Calculated properties

Formula, Space group, System, measured, Functional, Volume [Å³ per atom]
Pb3ZrTi2O9, Cm, -, -, DFT (PBEsol), 13.1
Co2PtNi2, "R3m, no. 160", -, -, PET-OMat-S (machine-learned potential), 12.1
theta-Ga2Cu, -, -, volume 15.59 Å³/atom (diffraction), PET-OMat-S (machine-learned potential), 17.0
Sr2MnCoO6, P4/mmm, -, -, DFT (PBEsol), 10.8
Co3NiSi4, "R3, no. 146", -, -, DFT (PBE), 11.0
CoNiCu, Imm2, +1.5% biaxial strain in the (100) plane, -, SevenNet-l3i5 (machine-learned potential), 11.1
indium oxide fluoride, "Fddd, no. 70", +0.75% biaxial strain in the (010) plane, unstrained InOF (Fddd): volume 12.48 Å³/atom (diffraction), DFT (PBE), 13.1
Hf2Zr3CN4, "I4mm, no. 107", -1% uniaxial strain along [110], -, DFT (PBE), 12.1
ordered PbS0.6Se0.4, "R-3m, no. 166", -, -, MACE-MPA-0 (machine-learned potential), 28.4
CaSrZrSnO6, "P4/mmm, no. 123", -, -, DFT (PBEsol), 13.6
FeBN2, "P-3m1, no. 164", at 8 GPa, -, rev-vdW-DF2, 8.6
Y3GaO6, "R3, no. 146", -, -, DFT (PBEsol), 12.9